DFT results

PbAt2, sheet by HISS+SOC => calculated band-gap energy 1.47 eV
SrGeN (P4/nmm) by HSE06 => calculated band-gap energy 0.00 eV
La₂Ni₄InPb (P2/m), (2,2) superlattice by WC => calculated band-gap energy 0.00 eV
Ga₂Al₂P₃Sb (P3m1) by LDA => calculated band-gap energy 0.00 eV
Co₈FeAg (P2/m), (1,1) superlattice by HSE06 => calculated band-gap energy 0.00 eV
CsBrCl₂ (R3̄m) by LDA => calculated band-gap energy 2.41 eV
V4Mo2MnFe (Pmm2) by HISS => calculated band-gap energy 0.00 eV
In4P2AsSb (I-4) by N12-SX => calculated band-gap energy 0.84 eV
Ag2CuNi (Cmmm), 1 + 1 superlattice by LDA => calculated band-gap energy 0.00 eV
MgYAu₂Zn₂ (P3̄m1) by r2SCAN => calculated band-gap energy 0.00 eV
α-PbO (P4/nmm) by HSE12s => calculated band-gap energy 1.92 eV [experiment: band gap 1.96 eV (α, direct)]
SrZrAs2 (P63/mmc) by HSE06 => calculated band-gap energy 0.00 eV
LaLuV2O8 (I-4m2), 1 + 1 superlattice by B3PW91 => calculated band-gap energy 4.74 eV
UAsS (P4/nmm) by HSE06 => calculated band-gap energy 0.00 eV [experiment: band gap 0 eV (a metal, no gap)]
Li2TaNbFe2Sn2 (P-4m2), 1 + 1 superlattice by HLE16 => calculated band-gap energy 0.57 eV
Ag₂Ga (Cmcm) by HSE06 => calculated band-gap energy 0.00 eV
Ba₂AgIrS₄ (Amm2), (2,2) superlattice by HSE12+SOC => calculated band-gap energy 0.00 eV
ZrTiTe2 (P-6m2), 4 + 4 superlattice by HSE06 => calculated band-gap energy 0.00 eV
Y₂Co₃RuSi₂Ge₂ (Pmm2), (1,1) superlattice by MGGAC => calculated band-gap energy 0.00 eV
TiMoSe2Te2 (P3m1) by MVS => calculated band-gap energy 0.00 eV
Zn2SeS (P-4m2), 3 + 3 superlattice by DD-PBE0 => calculated band-gap energy 2.70 eV
Mg₂C₃ (C2/m) by M11-L => calculated band-gap energy 2.15 eV
Pd₃AuIn (C2/c) by r²SCAN+SOC => calculated band-gap energy 0.00 eV
VCoSi₂ (P4/nmm) by HSE06 => calculated band-gap energy 0.00 eV
CdZn₅Se₃S₃ (R3), (2,2) superlattice by LDA => calculated band-gap energy 1.26 eV
TiNiGe (Pnma) by HSE06 => calculated band-gap energy 0.00 eV
Ti₂ZnN (Cmcm) by LDA => calculated band-gap energy 0.00 eV
GeS₂ (P2₁/c) by rev-vdW-DF2 => calculated band-gap energy 1.94 eV [experiment: GeS2 (phase not stated): band gap 3.4 eV]
Ba₂SrBi₂ (P3̄m1) by TASK => calculated band-gap energy 1.12 eV
TaAs (I4₁md) by r2SCAN => calculated band-gap energy 0.00 eV
rock-salt ZnS by HSE03 => calculated band-gap energy 0.52 eV [experiment: ZnS (β, F-43m): band gap 3.6 eV (0 K)]
Mn₂FeIr₂CoGa₂ (P4̄m2) by HSE06 => calculated band-gap energy 0.00 eV